Simulation summary

Task: estimate the GW (G0W0 from HSE06) result for SnS3 [P21/m, no. 11] (pressure: 1.5 GPa).
Answer: calculated lowest direct band-gap energy E_dir 0.850 eV and median photon energy hν for optical transitions 2.774 eV

Q: What does DFT-HSE06 give for KLaRu2O6 [C2/m, no. 12]?
A: The maximum atom-resolved spin moment is 1.374 μB.

Q: What does DFT-HSE06 give for Au7AgPdSn3 [Imm2, no. 44] (remark: doubtful: it includes the strain energy of another functional's geometry)?
A: The ΔH_f is -0.12 eV per atom.

Task: estimate the DFT (LDA) result for Na2MnF4 [Fmmm, no. 69].
Answer: net magnetization 0.00 μ_B/atom

Q: What does PET-OMAD-S (machine-learned potential) give for In8P3Sb5 [P3m1]?
A: The lowest zone-center optical phonon frequency (negative if imaginary) is 18.96 cm⁻¹.

Task: estimate the DFT-r2SCAN result for post-perovskite magnesium metagermanate [Cmcm, no. 63] ((001) biaxial strain, ε = -1%).
Answer: length of lattice vector a 2.782 Å, unit cell dimension b 9.242 Å, c 6.961 Å, volumetric mass density 5.378 g/cm³, ⟨d_NN⟩ 1.924 Å and minimum first-shell coordination distance d_min of Ge 1.899 Å
Measurements on unstrained MgGeO3 (ilmenite, R-3) find a density of 4.97 g/cm³.

Q: What does DFT-PBEsol give for B4NP2Sb [P3m1]?
A: The ΔH_f is 0.13 eV per atom.

Q: What does PBEsol+DMFT give for Fe6Pt5Ni [Immm, no. 71]?
A: The long-time d-shell moment in the paramagnet (maximum over sites) is 2.502 μB and the largest instantaneous d-electron local moment is 2.761 μB.

Q: What does PBEsol+DMFT give for MnB4 [Immm] (-2.4% biaxial strain in the (100) plane)?
A: The long-time d-shell moment in the paramagnet (maximum over sites) is 0.447 μB, the largest instantaneous d-electron local moment is 1.780 μB and the mass enhancement m*/m is 2.014.

Task: estimate the SCAN+rVV10 result for LiP3O8 [C2/m, no. 12] (remark: doubtful: it relaxed to a cell whose proportions differ from the given one's by over 8%).
Answer: median photon energy hν for optical transitions 13.74 eV

Q: What does DFT-r2SCAN give for MnFe6Ge6 [P6/mmm, no. 191]?
A: The net magnetization is 1.30 μ_B/atom.

Task: estimate the mTASK result for Ga4As3Bi [Amm2, no. 38] (Pm-ordered).
Answer: mean density of states in a window of roughly ±0.4 eV centred on E_F 0.020 states/eV per atom

Q: What does MACE-MPA-0 (machine-learned potential) give for Ba3CaSi2O9 [P-3m1, no. 164]?
A: The lowest zone-center optical phonon frequency (negative if imaginary) is -314.8 cm⁻¹.

Task: estimate the SOGGA result for Na2TeF6 [P-31m] (P-31m order with 33% unlike pairs) (remark: doubtful: it includes the strain energy of another functional's geometry).
Answer: ΔH_f -2.03 eV per atom

Task: estimate the PET-OMat-S (machine-learned potential) result for Bi5As4Te [Immm, no. 71].
Answer: V/N 28.7 Å^3/atom

Q: What does DFT-r2SCAN give for A15 niobium metal?
A: The ν_VRH is 0.478, the v_L (polycrystal) is 4.660 km s⁻¹, the polycrystalline transverse sound velocity is 0.956 km s⁻¹ and the Debye temperature Θ_D from the average sound velocity is 123.1 K.
When Nb (Im-3m) is measured, the Poisson's ratio is 0.397 (293 K, isotropic aggregate), the longitudinal speed of sound is 5.07 km/s, the transverse speed of sound is 2092 m/s, or 2.092 km/s (293 K) and the Debye temperature is 275 K (compiled low-temperature limit).

Task: estimate the BLYP result for In4Bi [Cmce, no. 64] (remark: doubtful: it includes the strain energy of another functional's geometry).
Answer: ΔH_f 0.09 eV per atom

Task: estimate the DFT-PBEsol result for Ba2PdNiSb2 [P-6m2, no. 187] (+2.4% (0001) biaxial strain, out-of-plane dimension fixed).
Answer: mean density of states in a window of roughly ±0.2 eV centred on E_F 0.940 states/eV per atom, spin polarisation of the electronic states near the Fermi level -19.23 %, maximum atom-resolved spin moment 0.287 μB, energy relative to the unstrained structure 15.91 meV/atom and mean in-plane stress (negative in compression) 3.542 GPa

Task: estimate the DFT-PBEsol result for Ca2RuSbO6 [C2/m, no. 12].
Answer: mean density of states in a window of roughly ±0.2 eV centred on E_F 0.438 states/eV per atom, spin polarisation of the electronic states near the Fermi level -89.76 % and maximum atom-resolved spin moment 0.745 μB

Task: estimate the DFT (LDA) result for Na2LiCoH6 [P-3m1, no. 164].
Answer: compression modulus 25 GPa

Task: estimate the vdW-DF2 result for Cu3AsSeS3 [Ama2, no. 40].
Answer: mean density of states in a window of roughly ±0.4 eV centred on E_F 0.258 states/eV per atom

Q: What does rSCAN give for Nb2AlC MAX phase [P63/mmc, no. 194] (remark: doubtful: it includes the strain energy of another functional's geometry)?
A: The ΔH_f is -0.66 eV per atom.

Q: What does DFT-PBEsol give for Cu2HgGeS3Se [Cm, no. 8]?
A: The length of lattice vector a is 7.851 Å, the unit cell dimension b is 7.838 Å, the c is 6.575 Å, the volumetric mass density is 5.850 g/cm³, the ⟨d_NN⟩ is 2.320 Å and the conventional unit cell angle β is 126.1 °.

Q: What does evGW@r2SCAN give for digallium pentatelluride [Cmc21, no. 36]?
A: The calculated lowest direct band-gap energy E_dir is 1.618 eV.
When Ga2Te5 (I4/m) is measured, the smallest direct gap is 1.36 eV (film, optical absorption corrected for scattering).

Task: estimate the DFT-r2SCAN result for Ti2RuFeO6 [Cm].
Answer: ΔH_f -2.18 eV per atom

Task: estimate the GW (G0W0 from r2SCAN) result for gold trichloride [P21/c, no. 14].
Answer: calculated energy band gap 3.62 eV

Q: What does DFT-r2SCAN give for TiMnO4 [P21/c, no. 14] (+2% (001) biaxial strain, out-of-plane dimension fixed) (remark: doubtful)?
A: The CBM effective mass is 0.62 m0.

Task: estimate the DFT-PBEsol result for Sr2LiAgIn4Sn2 [Amm2].
Answer: mean density of states in a window of roughly ±0.2 eV centred on E_F 0.210 states/eV per atom

Q: What does HSE06+D3(BJ) give for C2N2O6S2 [C2/c, no. 15] (pressure: 3 GPa)?
A: The V/N is 11.3 Å^3/atom.

Q: What does DFT-PBEsol give for silver thioarsenate [Pmn21, no. 31] (shear strain of +4.5% between the [100] and [010] directions)?
A: The calculated lowest direct band-gap energy E_dir is 0.281 eV.

Task: estimate the DFT-PBEsol result for stannite Cu2ZnSiTe4 [I-42m] (+2.4% biaxial strain in the (001) plane, other dimensions held).
Answer: energy relative to the unstrained structure 10.99 meV/atom and mean in-plane stress (negative in compression) 2.745 GPa

Q: What does DFT-HSE06 give for Mn3GaVSe8 [R3m, no. 160] ((0001) biaxial strain, ε = +0.5%) (remark: doubtful)?
A: The calculated energy band gap is 0.00 eV.